compound, symmetry, case, method, remark, result, experiment
SnGeO4, P-421m, "Ta substituting for Sn, 1 in 4", PBEsol, -, lattice parameter a 4.610 Å; lattice parameter c 6.144 Å; average nearest-neighbor distance at the 6-coordinate dopant site 2.006 Å; relative change in volume per atom 1.147 %, -
ilmenite-type LiTaO3, R-3, "neutral O interstitial, 40-atom cell", PBE, -, maximum host-atom displacement Δr_max 0.826 Å, -
wurtzite aluminum monophosphide, "P6₃mc, hexagonal", "(112̄0)-oriented surface, film 15.5 angstroms in thickness", LDA, doubtful: it includes the strain energy of another functional's geometry, surface energy σ 1.05 J m⁻², -
HfVO4, P21, "neutral Li interstitial, 24-atom cell", PBE+U, -, calculated energy separation between the highest filled and lowest empty states 0.643 eV, -
CoIrGe₂, "P2₁, monoclinic", -, MACE-MPA-0 (machine-learned potential), without LO-TO splitting, ω_max(Γ) 276 cm⁻¹, -
ReW₂Mo, "Ama2, orthorhombic", -, rSCAN, doubtful: it includes the strain energy of another functional's geometry, heat of formation 0.03 eV per atom, -
ZnCd₂S₃, "C2, monoclinic", "(100)-oriented surface, film 18.0 angstroms in thickness", PBE, doubtful: it includes the strain energy of another functional's geometry, surface energy σ 0.43 J m⁻², -
Hg₅CdTe₆, "P1, triclinic", -, PBEsol, -, lattice parameter a 4.511 Å; cell parameter along the b axis 7.835 Å; lattice parameter c 11.09 Å, -
hcp rhenium, "P6₃/mmc, hexagonal", "(112̄0)-oriented surface, film 9.7 angstroms in thickness", PBE, -, calculated band-gap energy 0.00 eV, "bulk Re (P63/mmc): band gap = 0 eV (a metal, no gap)"
Ba₂KAsBr₂, "Amm2, orthorhombic", "Ca substituting for Ba (Ca_Ba), 1 in every 8 substituted", PW91, doubtful: it includes the strain energy of another functional's geometry, energy of substitution 0.40 eV, -
ordered GaTe₀.₅Se₀.₅, "R3m, rhombohedral", "sheet, 3-layer slab", HSE06, doubtful, ionization potential 4.80 eV, -
BiSbTe₃, "R3m, rhombohedral", "sheet, 1L", PBE+D3, -, ionization potential 5.08 eV, -
CoC2N2S2, C2/m, "sheet, 1 layer", r2SCAN+rVV10, -, largest local magnetic moment (spin contribution) 2.463 μ_B, -
Si2CGe, P3m1, "(11-20) surface, 6.8 Å film", PBEsol, -, E_vac − E_CBM 4.39 eV, -
V2Mo8Ge3Si3, C2, "neutral Mo vacancy (13-fold site), 32-atom cell", r2SCAN+rVV10, -, density of electronic states g(E) within roughly 0.4 eV on either side of the Fermi level 0.613 states/eV per atom, -
theta-CuAl₂, "I4/mcm, tetragonal", -, PET-OMAD-S (machine-learned potential), -, mean atomic volume 14.5 Å^3/atom, volume = 14.96 Å³/atom (diffraction)
CdPbSSe, "R3m, rhombohedral", "(112̄0)-oriented surface, film 6.0 angstroms in thickness", HSE06@PBE, -, calculated band-gap energy 2.10 eV, -
GaAl₂PAs₂, "P1, triclinic", -, PBE, -, heat of formation -0.47 eV per atom, -
indium(II) sulfide (InS), "P6₃/mmc, hexagonal", "sheet, 1L", PBE+D3(BJ), -, E_vac − E_CBM 4.56 eV, -
ordered MgHf₀.₅Zr₀.₅O₃, "R3, rhombohedral", -, MACE-MPA-0 (machine-learned potential), -, mean atomic volume 11.9 Å^3/atom, -
CoTa₂, "I4/mcm, tetragonal", -, PBEsol, -, density of electronic states g(E) within roughly 0.2 eV on either side of the Fermi level 0.824 states/eV per atom, -
YLaCl₆, "P6̄, hexagonal", -, PBE, -, θ_D from the mean sound velocity 246.8 K, -
γ-copper monobromide, "F4̄3m, cubic", "(110)-oriented surface, film 11.8 angstroms in thickness", PBEsol, "doubtful: the cells may differ in a second way, such as a distortion that only some of them made, so their differences needn't come from the stated change", mean nearest-neighbour distance 2.380 Å; film thickness measured between the outermost atomic centers 10.31 Å; shortest interatomic distance d_min 2.355 Å, -
ordered Ge₀.₇₅Si₀.₂₅, "R3m, rhombohedral", "neutral Si antisite on the Ge site (Si_Ge) (next to 3 Ge and 1 Si), 28-atom cell, Ge-rich growth conditions", PBEsol, -, formation energy E_f -0.05 eV, -